Calculated properties

| Crystal | Space group | System | Method | Remark | Result | measured |
|---|---|---|---|---|---|---|
| titanium tantalum nitride TiTaN2 | #156 | (0001) in-plane biaxial strain of +2.4%, no out-of-plane cell relaxation | r2SCAN | - | mean distance to the nearest neighbour 2.004 Å; shortest distance from Ta to its first shell of neighbours 2.033 Å; longest distance from Ta to its first shell of neighbours 2.136 Å | - |
| chromium bromide Cr2Br5 | #15 | - | HSE03 | - | theoretical band gap 1.02 eV | - |
| indium aluminum arsenide In6AlAs7 | #160 | - | PET-MAD-S 1.6+D3(BJ) (machine-learned potential) | - | bulk modulus 60 GPa | - |
| anatase-type SnO2 | - | - | PBEsol | without LO-TO splitting | top optical phonon 722 cm-1 | SnO2 (rutile, P42/mnm): highest zone-centre phonon 776 cm⁻¹ (B2g Raman) |
| WCoCuAl | P4mm | +1% uniaxial strain along [100] | PBEsol | - | density of states within about 0.2 eV of the Fermi level 0.563 states/eV per atom; mean Fermi velocity 3.591 10⁵ m/s; energy relative to the unstrained cell 0.624 meV/atom; uniaxial stress, positive in tension 1.710 GPa | - |
| lanthanum lead bromide La5Pb3Br | #193 | - | PET-OMat-S (machine-learned potential) | - | elastic constant C44 24.91 GPa; Poisson's ratio (Hill average) 0.270; longitudinal speed of sound in a polycrystal 3.200 km/s; transverse speed of sound in a polycrystal 1.797 km/s; elastic Debye temperature 186.3 K | - |
| ZrSnS2Se2 | P-3m1 | - | vdW-DF-cx | - | mean electron mass 0.44 m_e | - |
| Zr3HfO8 | P-4m2 | - | HSE06@PBE | - | theoretical smallest direct gap 6.199 eV | - |
| α-Sn | - | - | PBE | - | density of states within about 0.2 eV of the Fermi level 0.088 states/eV per atom | - |
| beta-ReCl4 | - | under uniaxial strain of -1% in the [001] direction | PBE+D3(BJ) | - | lattice constant a 6.105 Å; lattice constant b 6.564 Å; lattice constant c 12.01 Å; density 4.557 g/cm³; mean distance to the nearest neighbour 2.338 Å; shortest distance from Cl to its first shell of neighbours 2.275 Å | ReCl4 (P2/c): a = 6.362, b = 6.273, c = 12.165 Å (X-ray diffraction, on the paper's own axes) |
| rhombohedral GeSe | R3m | - | r2SCAN | - | bulk modulus 32 GPa | GeSe (Pnma): bulk modulus 37.9 GPa |
| aluminum gallium nitride AlGaN2 | #156 | (11-20) plane strained biaxially by -2% | r2SCAN+rVV10 | without LO-TO splitting | top optical phonon 751 cm-1 | - |